Simulation summary

| formula | symmetry | case | observed | functional | remark | computed E_gap [eV] |
|---|---|---|---|---|---|---|
| A-La2O3 | - | - | band gap 6.0 eV | GW (G0W0 from PBE) | - | 5.37 |
| fcc Ir | - | - | band gap 0 eV (fcc, a metal, no gap) | LDA | - | 0.00 |
| InSe | - | sheet | - | PBE+D3(BJ) | - | 1.62 |
| InScSTe2 | - | atomically thin sheet, 2L, parallel, top-layer S over bottom-layer In | - | PBE+D3(BJ) | - | 0.19 |
| B4N2AsP | R3m | superlattice with 1/1 periodicity | - | LDA | - | 0.00 |
| ZrSnHf2O8 | Cmmm | 1 + 1 superlattice | - | PBEsol | - | 2.61 |
| LaYO3 | P3m1 | 1 + 1 superlattice | - | GW (G0W0 from PBE) | - | 5.68 |
| CrMoNi6 | Pmm2 | 1 + 1 superlattice | - | PBEsol | - | 0.00 |
| WS2 | - | atomically thin sheet, bilayer, 0° twist, S atop S | - | LDA (VWN) | - | 1.60 |
| PtO2 | - | atomically thin sheet, bilayer, 0° twist, O atop O | - | PBE+D3(BJ) | - | 1.54 |
| SiSe2 | Ibam | - | SiSe2 (phase not stated): band gap 2.4 eV | HSE06@PBE | - | 2.37 |
| Ga2AsP | P-4m2 | - | Ga2AsP (alloy, F-43m): band gap 2.0 eV (300 K) | PBEsol | - | 0.79 |
| Ti2PdPtGeSi | Pmm2 | superlattice with 1/1 periodicity | - | r²SCAN0 | - | 1.94 |
| HfZrTi2Si4 | Pm | superlattice with 1/1 periodicity | - | r2SCAN | - | 0.00 |
| Pb2Sn2S2TeSe | Pc | superlattice with 2/2 periodicity | - | HSE03 | doubtful: the step to a band edge, which was taken from another method's bands, may not hold here | 0.00 |
| InGaSeTe | - | atomically thin sheet | - | PBE+D3(BJ) | - | 0.42 |
| TiSnO4 | Cmmm | superlattice with 1/1 periodicity | - | PBE0 | - | 3.96 |
| In3AlAs2P2 | Cm | superlattice with 2/2 periodicity | - | PBE0@PBE | - | 1.98 |
| CoRhNi2Cu2 | Pmm2 | 1 + 1 superlattice | - | r2SCAN | - | 0.00 |
| cubic BaTiO3 | Pm-3m | - | band gap 3.41 eV (thermal gap from high-temperature equilibrium conductivity (above 600 C), conductivity minimum vs PO2) | PBEsol | - | 1.72 |
| Mo2S2TeSe | R3m | 1 + 1 superlattice | - | LDA | - | 0.36 |
| CdZnTeSe | R3m | - | - | PBEsol+D3(BJ) | - | 0.65 |
| FeCo2CSn | P4/mmm | - | - | LDA | - | 0.00 |
| CoNiPtCu3 | P3m1 | superlattice with 2/2 periodicity | - | PBEsol | - | 0.00 |